DFT results

1. SnSi7C8 [P3m1]: SevenNet-l3i5 (machine-learned potential) (remark: without LO-TO splitting) highest zone-center phonon 898 cm⁻¹
2. CsKRuF6 [F-43m]: PW91 (remark: doubtful: it includes the strain energy of another functional's geometry) formation energy -2.3 eV per atom
3. ordered VCoSn0.25Si0.75 [P-43m]: PBE volume 14 Å³ per atom
4. O3-type NaCrS2, (0001) biaxial strain, ε = -2%: B3LYP magnetic moment 0.8 μB per atom
5. CuInCl4 [R-3m]: MACE-MPA-0 (machine-learned potential) formation energy -0.8 eV per atom
6. Co2NI [P-4m2]: revPBE (remark: doubtful: it includes the strain energy of another functional's geometry) formation energy 0.6 eV per atom
7. Fe2PdPt3Ni2 [Pmmm]: PBEsol magnetic moment 1.2 μB per atom
8. SrS [Fm-3m], constrained to the CaS lattice: PBEsol mean electronic relative permittivity 5.506, long-wavelength refractive index (mean over directions) 2.346, birefringence (extraordinary less ordinary index) 0.000; vs experiment: unstrained SrS (B1, Fm-3m): refractive index 2.107 (at 589 nm); unstrained SrS (rock-salt, Fm-3m): electronic permittivity 4.4
9. B2 AlIr [Pm-3m]: CHGNet 0.3.0 (machine-learned potential) longitudinal speed of sound in a polycrystal 4.771 km/s, transverse speed of sound in a polycrystal 2.103 km/s, elastic Debye temperature 295.2 K
10. fcc Fe [Fm-3m]: AM05 (remark: not the ground state) magnetic moment 0.0 μB per atom; vs experiment: Fe (fcc, Fm-3m): saturation moment per atom 2.5 μB (film, metastable fcc, epitaxial, high-spin, lattice constant 3.65 A)
11. LaYAl2O6 [I-42m], -1.5% biaxial strain parallel to (001), zero out-of-plane strain: PBEsol hole mass (harmonic mean over directions) 1.027 m_e, energy relative to the unstrained cell 7.374 meV/atom, mean in-plane stress, positive in tension -7.463 GPa
12. W [Fm-3m]: LAK (remark: doubtful: the cell is unstable against strain in DFT) elastic constant C11 -79.15 GPa, elastic constant C12 474.4 GPa, elastic constant C44 -303.7 GPa
13. ScFeO3 [R-3]: PBE (remark: doubtful) hole mass (harmonic mean over directions) 6.560 m_e
14. cubic perovskite CsGeBr3: PBEsol volume 33 Å³ per atom
15. InGaN2 [P3m1]: HSE06@PBE calculated band gap 1.3 eV; vs experiment: In0.5Ga0.5N (alloy, wurtzite, P63mc): band gap 1.75 eV (film, 295 K, optical absorption)
16. TiSiC2 [P6_3mc], (11-20) biaxial strain, ε = +1.6%: SCAN volume 12 Å³ per atom
17. Ag2PbGeTe4 [Ama2]: optB88-vdW calculated smallest direct gap 0.652 eV
18. RuTaO4 [Cmmm]: LAK density of states within about 0.2 eV of the Fermi level 0.501 states/eV per atom
19. Ge3Si8C [Cm]: GFN1-xTB (tight binding) lowest optical phonon at the zone centre (negative if imaginary) -118.8 cm⁻¹
20. InAlO3 [R3], -1.5% biaxial strain parallel to (0001), zero out-of-plane strain: PBEsol mean distance to the nearest neighbour 1.929 Å, shortest distance from Al to its first shell of neighbours 1.862 Å, longest distance from Al to its first shell of neighbours 1.989 Å
21. K2BaSi4 [Ima2]: PBE0 calculated smallest direct gap 2.436 eV
22. MoSeTe, nanosheet: HSE06 (remark: doubtful) electron affinity 4.1 eV
23. ordered Sn0.5Ge0.5S1.5Se0.5 [Ima2], (001) biaxial strain, ε = -1.5%: PET-OMAD-S (machine-learned potential) energy relative to the unstrained cell 2.844 meV/atom, mean in-plane stress, positive in tension -1.426 GPa
24. MnFeNi2 [P4/mmm]: MEAM (force field) (remark: doubtful: it relaxed to a cell whose proportions differ from the given one's by over 8%) volume 12 Å³ per atom